First-principles data

## Ca3MgPBiI2 (space group Pm)
GGA-PBEsol results
volume: 31 Å³/atom

## CeCuOTe (space group P4/nmm)
MACE-MPA-0 (machine-learned potential) results
volume: 20 Å³/atom

## Cs2SiCl4Br2 (space group I4/mmm)
MS-PBEl results
volume: 36 Å³/atom

## Co2SbAsS2 (space group P2_1), ε_[001] = +3%, uniaxial
LDA results
volume: 15 Å³/atom

## Sn2Zr6O (space group Fm-3m)
GGA-PBEsol results
volume: 19 Å³/atom

## V5Mo2 (space group I4/mmm), at 5 GPa
GGA-PBEsol results
volume: 13 Å³/atom

## GaCuYCa (space group F-43m)
HSEsol results
volume: 22 Å³/atom

## NaBeP (space group P-6m2)
r²SCAN results
volume: 17 Å³/atom

## InMg2KSe2S2 (space group Fmm2)
LDA results
volume: 26 Å³/atom

## GaInNSb (space group Pmn2_1)
HSE06 results
volume: 21 Å³/atom

## In3GaAs3Sb (space group Pm), +1.5% uniaxial strain along [001]
HISS+SOC results
volume: 28 Å³/atom

## HfZrTiN2 (space group R3m)
r2SCAN+SOC results
volume: 13 Å³/atom

## Pt2GaSi (space group P4/mmm)
GGA-PBEsol results
volume: 14 Å³/atom

## Co2MnLa (space group R-3m)
optPBE-vdW results
volume: 18 Å³/atom

## SbS2 (space group C2/m)
BEEF-vdW results
volume: 26 Å³/atom

## Al3PtTaTi (space group Amm2)
r2SCAN+D3(BJ)-ATM results
volume: 15 Å³/atom

## Ni2ScP2 (space group P-3m1)
PET-OMat-S (machine-learned potential) results
volume: 14 Å³/atom

## MgNaAs (space group P-6m2)
PBEsol+D3(BJ) results
volume: 24 Å³/atom
expt.: MgNaAs (P4/nmm): volume = 23.26 Å³/atom (diffraction)

## GaIn3P3As (space group Cm), -1.2% biaxial strain parallel to (001)
HSE06 results
volume: 25 Å³/atom

## In2AlGaPAs3 (space group Pmm2)
OFR2 results
volume: 25 Å³/atom

## NbTlO4 (space group P2/c)
HSE12s+SOC results
volume: 12 Å³/atom

## W2Y2S9 (space group P-1)
GGA-PBEsol results
volume: 21 Å³/atom

## Ag3CaB (space group P-6m2)
r²SCAN results
volume: 18 Å³/atom

## MgTiN2 (space group R-3m)
r²SCAN results
volume: 10 Å³/atom

## ordered PtI0.5Br1.5 (space group P1), -2% biaxial strain parallel to (001)
r²SCAN results
volume: 30 Å³/atom

## IrBaAsO6 (space group P312)
MACE-MPA-0+D3(BJ) (machine-learned potential) results
volume: 15 Å³/atom

## zinc orthogermanate (space group I-42m)
GGA-PBEsol results
volume: 13 Å³/atom
expt.: Zn2GeO4 (R-3): volume = 13.41 Å³/atom (diffraction)

## H3BOF4 (space group P-1)
r2SCAN+D3(BJ) results
remark: doubtful: two programs disagree under rVV10
volume: 9 Å³/atom
expt.: volume = 9.84 Å³/atom (diffraction)

## Lu4N2O3 (space group C2/m)
PET-OMat-S+D3(BJ) (machine-learned potential) results
volume: 14 Å³/atom

## SnScMg2 (space group P4/mmm)
SG4 results
volume: 21 Å³/atom

## GePTe3 (space group R-3), -1.5% biaxial strain parallel to (0001)
r2SCAN+D3(BJ) results
remark: doubtful: it relaxed to a cell whose proportions differ from the given one's by over 8%
volume: 32 Å³/atom

## Cu6Ga2N (space group Fm-3m)
LDA results
volume: 12 Å³/atom